Simulation summary

1. GaAlB₂N₄ (Amm2, No. 38), -1% [100] uniaxial strain: GGA-PBEsol mean atomic volume 8.2 Å³ per atom
2. monoclinic Ga2S3 (Cc): r²SCAN (remark: without LO-TO splitting) highest Γ-point phonon frequency 405 cm-1; vs measured: highest zone-centre phonon 411 cm⁻¹ (powder, infrared spectroscopy)